We ran PBEsol+DMFT on the (010) facet of orthorhombic titanium oxide (Ti₆O) [Cmmm, orthorhombic] (t_film = 8.1 Å) and found that its max. long-lived d moment (PM state) is 0.432 μB, its instantaneous d-shell moment (maximum over sites) is 1.734 μB and its effective mass enhancement is 1.366.
We ran SOGGA on monoclinic Pt-Cu-Al compound Pt₃Cu₂Al₁₀ [C2/m, monoclinic] (remark: doubtful) and found that its average DOS within approximately ±0.4 eV of the Fermi level is 0.359 states/eV per atom.
We ran r²SCAN on tetragonal Ti-V-Ag compound TiV₂Ag₄ [I4mm, tetragonal] and found that its magnetic moment per atom is 0.7 μB/atom.
When the Sb_Nb defect in hexagonal niobium sulfide (Nb₃S₄) [P6₃/m, hexagonal] (site fraction 1/12) is calculated with r²SCAN, the energy of substitution is 4.3 eV.
When tetragonal Sc₂GeTe₄ [I-4m2, tetragonal] is calculated with PET-OMat-S (machine-learned potential), the lowest zone-center optical phonon frequency (negative if imaginary) is -50.15 cm^-1.
When the Zr_Ti× defect in triclinic zirconium titanium nitride (Zr₃TiN₄) [P-1, triclinic] (supercell size: 32 atoms) is calculated with HSE, the average DOS within approximately ±0.4 eV of the Fermi level is 0.311 states/eV per atom.
When the Gaᵢ× defect in trigonal InGa₇Se₅S₃ [P3m1, trigonal] (supercell size: 48 atoms) is calculated with DFT-LDA (remark: doubtful), the calculated widest band gap in the vicinity of the Fermi level is 0.788 eV.
We ran r²SCAN on the Mg_Pt defect in Cr3Si-type Nb₃Pt (site fraction 1/8) and found that its energy of substitution is 2.4 eV.
When orthorhombic Nb₃AsP₂ [Fdd2, orthorhombic] is calculated with GGA-PBEsol, the formation energy from the elements is -1.0 eV atom⁻¹.
When orthorhombic barium vanadium trisulfide is calculated with GGA-PBEsol, the cell parameter a is 6.645 Å, the cell parameter along the b axis is 11.40 Å, the lattice parameter c is 5.502 Å, the density is 4.535 g/cc, the mean nearest-neighbor separation is 2.452 Å and the shortest nearest-neighbor distance is 2.199 Å. Experimentally, BaVS3 (Cmc21) has a = 6.751, b = 11.485, c = 5.597 Å (orthorhombic, 100 K, synchrotron powder XRD, on the paper's own axes). Experimentally, BaVS3 (hexagonal, P63/mmc) has a density of 4.28 g/cm³ (X-ray diffraction).
When tetragonal Hf-Zr-In compound HfZr₆In [P4/mmm, tetragonal] is calculated with r2SCAN+SOC, the average DOS within approximately ±0.4 eV of the Fermi level is 1.138 states/eV per atom.
We ran HSE on the Bi_Sb defect in tetragonal gallium aluminum antimonide (GaAl₃Sb₄) [I-42m, tetragonal] (site fraction 1/20) and found that its calculated widest band gap in the vicinity of the Fermi level is 1.393 eV and its calculated E_LUMO − E_HOMO is 1.393 eV.